compound  space group  system  functional  result  experiment
CoSb2O6 (cobalt antimonate)  P42/mnm, no. 136  -  optB88-vdW  compressional wave velocity vp 6.71 km s⁻¹; transverse elastic wave velocity 3.64 km s⁻¹; TD 522 K  -
SrSeO4 (strontium selenate)  P21/c, no. 14  -  rVV10  calculated Eg (direct) 3.25 eV  -
double perovskite cesium sodium iron chloride  -  -  HSE06  calculated bandgap 3.15 eV  optical gap = 2.1 eV (roughly, at room temperature, by optical absorption and photoluminescence, on a single crystal)
2H-SnS2  P-3m1  -  rVV10  G_iso 21.0 GPa; polycrystalline Young's modulus E 52.9 GPa; aggregate Poisson's ratio 0.261; elastic stiffness c11 116 GPa; elastic stiffness c12 33.0 GPa; elastic stiffness c13 16.7 GPa  -
titanite-type CaSi2O5  -  -  B3LYP  bulk elastic modulus 173 GPa  bulk modulus = 178.2 GPa (titanite structure, A2/a, isothermal, high-pressure phase, K' fixed at 4, high-pressure X-ray diffraction)
Na2ZnGe2S6  Cc, no. 9  -  HSE06  calculated bandgap 3.50 eV  band gap = 3.25 eV
antifluorite Li2S  Fm-3m  -  r²SCAN  average volume per atom 15.4 A^3/atom  volume = 15.62 Å³/atom (diffraction)
Ti2GeC MAX phase  P63/mmc  -  optB86b-vdW  average volume per atom 13.2 A^3/atom  -
K2PdSe10  Pbam, no. 55  -  HSE06+D3  average volume per atom 27.3 A^3/atom  -
D022 TaPd3  I4/mmm  -  PET-OMat (a learned potential that was trained on PBE), at its own relaxed structure and not DFT's  average volume per atom 15.6 A^3/atom  volume = 15.01 Å³/atom (diffraction)
Li2O (lithium oxide)  Fm-3m, no. 225  on the r2SCAN structure  RPA  bulk elastic modulus 87 GPa  bulk modulus = 90 GPa (anti-fluorite)
RbBa2P5O15  Pc, no. 7  -  vdW-DF2  ΔEf -2.55 eV/atom  -